DFT results

With r²SCAN+rVV10, we obtain for NbW3S3Se5 (Pm, no. 6) (remark: doubtful: it includes the strain energy of another functional's geometry) an E_f of -0.80 eV atom⁻¹.
Calculations on CdPbS2 (P4/mmm) (at 4 GPa) with PET-MAD-S 1.6 (machine-learned potential) (remark: without LO-TO splitting) yield an ω_max(Γ) of 187 cm⁻¹.
Calculations on NiZnNI (R3m, no. 160) with LDA (remark: doubtful: it includes the strain energy of another functional's geometry) yield an E_f of 0.29 eV atom⁻¹.
Calculations on a 2D sheet of ScBiSe2Te with LDA (remark: doubtful) yield an IP of 4.87 eV.
Calculations on GeSi5 (P3m1) (+2.25% biaxial strain in the (0001) plane) with HSE06@PBE yield a calculated band gap E_g of 0.95 eV.
In experiments on unstrained SrCl2 (Fm-3m), the band gap is 7.5 eV (Cl K and L2). Calculations on fluorite-type SrCl2 (+2% biaxial strain in (001), no Poisson relaxation) with PBE yield a calculated minimum direct energy gap of 5.290 eV.
With LDA (VWN), we obtain for ordered RbCaCl2.5Br0.5 (Cmmm, no. 65) (at the lattice parameters of Cs2Ca2Cl5Br) an electron effective mass of 0.40 m₀.
Calculations on 1T-HfSe2 with PBE+D3(BJ) yield an atomic volume of 24.2 A^3/atom.
Calculations on Ba2ZrTiO6 (Pmm2) (+1% biaxial strain in the (010) plane, other dimensions held) with PBE yield a calculated minimum direct energy gap of 2.749 eV.
With PBEsol, we obtain for WCoNiSi6 (I4mm, no. 107) (at a pressure of 6 GPa) a lattice parameter a of 3.570 Å, a unit cell dimension c of 18.64 Å, a calculated density of 6.570 g/cc, a mean NN distance of 2.297 Å and a ⟨d_NN⟩ (W site, 8-fold coordination) of 2.568 Å.
With Stillinger-Weber (force field), we obtain for ZnHg5Te6 (P31m, no. 157) an elastic modulus C44 of 13.82 GPa, a ν_VRH of 0.344, a longitudinal sound velocity v_l (polycrystalline) of 2.883 km/s, a polycrystalline shear wave velocity of 1.407 km/s and a Debye temperature from elastic constants of 147.1 K.
With PBE+D3, we obtain for B4NP3 (Pmm2) (remark: doubtful: it includes the strain energy of another functional's geometry) an E_f of -0.42 eV atom⁻¹.
With PBEsol, we obtain for Al4HfNbC5 (R3m, no. 160) a calculated density of 5.810 g/cc, a mean NN distance of 2.052 Å, a lattice parameter a of 3.280 Å, a unit cell dimension c of 40.43 Å and a ⟨d_NN⟩ (Nb site, 6-fold coordination) of 2.292 Å.
Experiment gives ScPt (Pm-3m) a = 3.268 Å. Calculations on B2 ScPt (Pm-3m) with PBEsol yield a lattice parameter a of 3.263 Å, a calculated density of 11.48 g/cc and a mean NN distance of 2.825 Å.
With PET-OMat-S (machine-learned potential), we obtain for WGeSi (I4mm, no. 107) (at a pressure of 3 GPa) (remark: without LO-TO splitting) an ω_max(Γ) of 357 cm⁻¹.
With WC, we obtain for a 2D sheet of ordered W0.5Mo0.5Se1.5Te0.5 a calculated minimum direct energy gap of 1.353 eV.
Measurements on unstrained HfO2 (tetragonal, P42/nmc) find a density of 10.01 g/cm³ (theoretical density). Calculations on t-HfO2 (+3% (001) biaxial strain) with PBEsol yield a lattice parameter a of 3.659 Å, a unit cell dimension c of 5.078 Å, a calculated density of 10.28 g/cc, a mean NN distance of 2.085 Å, a minimum first-shell coordination distance d_min of O of 2.085 Å and a maximum distance from O to its first-shell neighbors of 2.642 Å.
Calculations on TiTaCN (P3m1, no. 156) with PBE yield an atomic volume of 10.8 A^3/atom.
With MEAM (force field), we obtain for rock-salt TiC (Fm-3m) (at 5 GPa) (remark: without LO-TO splitting) an ω_max(Γ) of 691 cm⁻¹.
Calculations on SnSSe (Cc) with PBE+D3(BJ) (remark: doubtful) yield a static ε_r of 12.9.
Calculations on ordered Ga0.5Al0.5N (P3m1, no. 156) with GW (G0W0 from PBE) yield a calculated minimum direct energy gap of 4.063 eV.
Calculations on ordered Hg0.5Mg0.5Se0.5Te0.5 (R3m, no. 160) with PBE yield an incompressibility of 37 GPa.
Calculations on ZnAl2SiO6 (P-6m2, no. 187) (at a pressure of 3 GPa) with PBE yield a lattice parameter a of 3.086 Å, a unit cell dimension c of 12.34 Å, a calculated density of 3.972 g/cc, a mean NN distance of 1.795 Å and a ⟨d_NN⟩ (Zn site, 3-fold coordination) of 1.782 Å.
Calculations on WVN2 (Pmm2, no. 25) with PBEsol (remark: without LO-TO splitting) yield an ω_max(Γ) of 651 cm⁻¹.